compound  space group  case  theory  remark  result  experiment
BaMgAg2Al  I-4m2, no. 119  -  MACE-MPA-0 (machine-learned potential)  -  elastic stiffness coefficient c44 22.10 GPa; ν (Hill average) 0.314; longitudinal sound speed in the polycrystalline material 3.241 km/s; transverse acoustic velocity v_T in polycrystalline form 1.689 km/s; Debye temperature Θ_D from the average sound velocity 191.2 K  -
C4H6N6O3  C2/c  at 1 GPa  TASK  -  theoretical E_g 2.71 eV  -
tetragonal LaOF  -  -  r2SCAN  -  lowest zone-center optical phonon frequency (negative if imaginary) 124.0 cm-1  -
MgZnBiSbN4  Pc, no. 7  ε_biax = +1% in the (001) plane  LDA  -  theoretical minimum direct energy gap 1.513 eV  -
Co2VGeSi2  P4/mmm  -  LDA  -  electronic DOS in a window of about ±0.2 eV centered on the Fermi energy 0.821 states/eV per atom; largest single-site spin moment (m_max) 0.000 Bohr magnetons  -
Ge3NbO8  Cmmm  -  LDA  -  formation enthalpy -1.79 eV/atom  -
RhPt8  I4/mmm, no. 139  +1.5% strain along [001], no Poisson relaxation  MACE-MPA-0 (machine-learned potential)  -  E(ε) − E(0) 3.127 meV per atom; σ (uniaxial, tension positive) 4.220 GPa  -
chalcopyrite CuAlS2  I-42d, no. 122  ε_biax = +1% in the (110) plane  PBEsol  -  median photon energy of the optical transitions 5.897 eV; E(ε) − E(0) 1.690 meV per atom; mean in-plane normal stress in the tension-positive convention 1.570 GPa  -
Co5NiCu  I4mm  -  HSE06  doubtful: it includes the strain energy of another functional's geometry  formation enthalpy -0.05 eV/atom  -
Co3Cu7  Cm, no. 8  -  PBEsol  -  net magnetic moment μ 0.46 μ_B/atom  -
Y2CoNi4Ge3  P-4m2, no. 115  -  PET-OMat-S (machine-learned potential)  -  volume 15.6 Å³ per atom  -
RbScSSe  R3m, no. 160  constrained to the KScSSe lattice  WC  -  theoretical minimum direct energy gap 2.190 eV  -
Zn2Cd2SSeTe2  Amm2  -2.4% biaxial strain in the (001) plane  HSE06@PBE  -  theoretical minimum direct energy gap 1.258 eV  -
cinnabar-type HgSe  -  -  r2SCAN+D3(BJ)  -  volume 26.4 Å³ per atom  HgSe (F-43m): volume = 28.07 Å³/atom (diffraction)
Sn6GeSi5  P3m1, no. 156  ε_biax = -0.75% in the (11-20) plane  r2SCAN  -  volume 27.1 Å³ per atom  -
LaScAl2O6  P4/mmm, no. 123  under 9 GPa  r2SCAN  -  theoretical E_g 2.44 eV  -